We ran hybrid DFT (HSE06) on ordered Sn0.5Ge0.5 (P-3m1) (P = 1 GPa) and found that its min. optical phonon freq. at Γ (imag. as negative) is 38.86 1/cm.
When ordered NaSn0.5Ge0.5Cl3 (R3) (at the lattice parameters of Na2SnGeBr6) is calculated with DFT (PBEsol), the min. optical phonon freq. at Γ (imag. as negative) is 42.96 1/cm.
We ran DFT (r2SCAN) on Mo2VC (P63/mmc) and found that its electronic DOS in a window of about ±0.2 eV centered on the Fermi energy is 0.573 states/eV per atom, its spin polarization near EF is 20.60 % and its largest atomic spin magnetic moment is 1.203 μ_B.
When ordered Mg0.2Zn0.8Se0.6Te0.4 (R3m) is calculated with DFT (LDA), the hole eff. mass (directional harmonic avg.) is 0.252 m0.
When zirconium sulfide (Zr2S) (P6_3/mmc) (-0.75% [0001] uniaxial strain) is calculated with HSEsol, the electronic DOS in a window of about ±0.2 eV centered on the Fermi energy is 0.300 states/eV per atom, the E_strain is 0.858 meV/atom and the stress along the uniaxial loading direction (positive for tension) is -1.850 GPa.
We ran DFT (r2SCAN) on LuCoBN (P4/nmm) and found that its bulk resistivity at room temperature is 14.9 μΩ cm.
When Rb3CuI2 (Immm) (+0.5% biaxial strain in the (001) plane) is calculated with r2SCAN+D3(BJ)-ATM, the volume per atom is 47.8 A^3/atom.
When barium aluminum silicide (Ba2AlSi) (Amm2) is calculated with DFT (PBEsol), the bulk resistivity at room temperature is 158.7 μΩ cm.
As measured, unstrained MnNi3 (Cu3Au type, Pm-3m) has a saturation moment per atom of 1.1 μB (0 K, ordered state). We ran HISS on Cu3Au-type MnNi3 (+1% [001] uniaxial strain) (remark: doubtful: the run may have ended in a false, metastable or unconverged electronic or spin state) and found that its total magnetic moment per atom is 1.48 Bohr magnetons per atom.
We ran DFT (r2SCAN) on Ca3Pt4Zn (I4/mmm) and found that its theoretical density is 10.74 g/cm^3, its avg. NN distance rNN is 2.867 Å, its unit-cell parameter a is 4.498 Å, its c-axis lattice parameter is 14.76 Å and its mean Ca-site bond distance (CN = 12) is 3.020 Å.
In the lab, Pt3Fe (Pm-3m) shows a volume of 14.42 Å³/atom (diffraction). When L12 Pt3Fe (Pm-3m) is calculated with DFT (PBEsol), the volume per atom is 14.4 A^3/atom.
When titanium hafnium boride (TiHf2B6) (P6/mmm) is calculated with DFT (r2SCAN), the theoretical density is 9.158 g/cm^3, the avg. NN distance rNN is 2.005 Å, the unit-cell parameter a is 5.369 Å, the c-axis lattice parameter is 3.411 Å and the mean Ti-site bond distance (CN = 12) is 2.458 Å.
When intermetallic W2Cr3Fe (Amm2) is calculated with PBEsol+SOC, the total magnetic moment per atom is 0.36 Bohr magnetons per atom.
In the lab, C (Fd-3m) shows a smallest direct gap of 7.06 eV (extrapolated to 0 K, by spectroscopic ellipsometry, on type IIa diamond, or 7.14 eV by another analysis of the spectra). When carbon (Fd-3m) (biaxially strained by +3% in the (110) plane, cell otherwise fixed) is calculated with HSEsol, the theoretical smallest direct gap is 6.151 eV.
When ordered Cd0.75Hg0.25TlCl (I-42m) is calculated with DFT (r2SCAN), the electronic DOS in a window of about ±0.4 eV centered on the Fermi energy is 0.097 states/eV per atom.
When BaS2 (I4/mcm) is calculated with AFQMC, the cohesive energy is 4.304 eV/atom.
When LiCa2AgCl6 (R3) is calculated with r2SCAN+D4, the min. optical phonon freq. at Γ (imag. as negative) is 52.77 1/cm, the mean electronic dielectric constant ε∞ is 2.949, the zero-frequency electronic refractive index (directional average) is 1.717 and the signed birefringence (nε − nω) is -0.008.
We ran MS2 on Sc2InBN4 (Pm) and found that its electron band mass is 0.19 m0.
We ran PET-OMat-S (machine-learned potential) on chalcopyrite copper aluminum telluride ((001)-plane biaxial strain: -1.6%) and found that its min. optical phonon freq. at Γ (imag. as negative) is 47.60 1/cm.
We ran DFT (LDA) on Mo2BGa (P63/mmc) and found that its electronic DOS in a window of about ±0.2 eV centered on the Fermi energy is 0.520 states/eV per atom.
We ran PET-OMAD-S (machine-learned potential) on intermetallic MgSnCu3Ag (R3m) and found that its ΔHf is -0.09 eV/atom.
When YTeF (P4/nmm) is calculated with hybrid DFT (HSE06), the volume per atom is 25.2 A^3/atom.
We ran DFT (LDA) on intermetallic SrScIn (P4/nmm) and found that its theoretical E_gap is 0.00 eV.
We ran hybrid DFT (HSE06) on intermetallic MgScCu4 (F-43m) (+2% [111] uniaxial strain) and found that its theoretical E_gap is 0.00 eV.
When Sn4Si5Ge (Imm2) is calculated with hybrid DFT (HSE06), the volume per atom is 25.8 A^3/atom.
We ran DFT (PBEsol) on zinc cyanamide (I-42d) (P = 2 GPa) and found that its min. optical phonon freq. at Γ (imag. as negative) is 52.01 1/cm.
As measured, SrO (NaCl structure, Fm-3m) has a smallest direct gap of 5.79 eV (2 K, at X). When strontia (P4_2/mnm) is calculated with SCAN, the theoretical smallest direct gap is 2.583 eV.
When gold tantalum selenide (Au3TaSe4) (P-43m) is calculated with SCAN, the ΔHf is -0.36 eV/atom.
When lead molybdenum selenide (PbMoSe4) (I4_1/a) is calculated with DFT (PBEsol), the min. optical phonon freq. at Γ (imag. as negative) is 18.19 1/cm.
We ran hybrid DFT (HSE06) on Sn3SbO4F3 (R3) and found that its electron band mass is 1.45 m0.
When H6O2ICl (R3m) (biaxially strained by -3% in the (0001) plane, cell otherwise fixed) is calculated with HSE06+D3 (remark: without LO-TO splitting), the highest-frequency Γ mode without LO–TO splitting is 3105 1/cm.
When LaPdMnGe2 (I-4m2) (+2% biaxial strain in the (110) plane, other dimensions held) is calculated with AM05+SOC, the total magnetic moment per atom is 0.79 Bohr magnetons per atom.